Simulation summary

rhombohedral LaAlO3 [R-3c]
functional: PBE0
elastic stiffness coefficient c33: 399 GPa
elastic stiffness coefficient c44: 123 GPa
elastic stiffness coefficient c66: 105 GPa
experimental value: C33 = 411 GPa (Brillouin scattering and ultrasound), C44 = 121 GPa (Brillouin scattering and ultrasound), C66 = 93 GPa (Brillouin scattering and ultrasound)